Simulation summary

Compound, Space group, System, Theory, Remark, Result, experimental value
cubic CeOS, F-43m, -, MACE-MPA-0 (machine-learned potential), -, formation energy -2.23 eV atom⁻¹, -
orthorhombic WTa3O8, Cmmm, biaxially strained by +1% in the (001) plane, DFT (PBE), -, V/N 12.0 Å3/atom, -
tetragonal MgFeTe2, P-4m2, -, r2SCAN meta-GGA, not the ground state; doubtful: it includes the strain energy of another functional's geometry, formation energy -0.43 eV atom⁻¹, -
SiGe, Ama2, -1% uniaxial strain along [010], GFN1-xTB (tight binding), without LO-TO splitting, top zone-centre optical mode 433 cm^-1, "Si0.5Ge0.5 (diamond-type random alloy, Fd-3m): highest zone-centre phonon = 490 cm⁻¹ (film, 300 K, Raman scattering)"
orthorhombic BiSbO4, Cmmm, "+2.4% [010] uniaxial strain, lateral dimensions fixed", TPSS, -, strain energy E_s 5.496 meV per atom; longitudinal stress in uniaxial tension (+) or compression (−) 5.025 GPa, -
tetragonal CdSn4S2Te3, I4mm, under an applied pressure of 1 GPa, r2SCAN meta-GGA, -, N(E) within ~0.2 eV of E_F 0.147 states/eV per atom, -
tetragonal ordered InP0.5As0.5, P-4m2, -, HSE06 hybrid DFT, -, theoretical lowest direct bandgap 0.726 eV, -
trigonal CoAgAl, P3m1, "(0001) plane strained biaxially by +2.4%, remaining dimensions unchanged", DFT (PBE), -, N(E) within ~0.2 eV of E_F 0.756 states/eV per atom; ⟨v_F⟩ 3.126 10⁵ m/s; spin polarization ratio near the Fermi energy -46.72 %; largest local spin magnetic moment μ_spin 1.170 μ_B; strain energy E_s 13.06 meV per atom; average of the two in-plane principal stresses (tension taken as positive) 5.779 GPa, -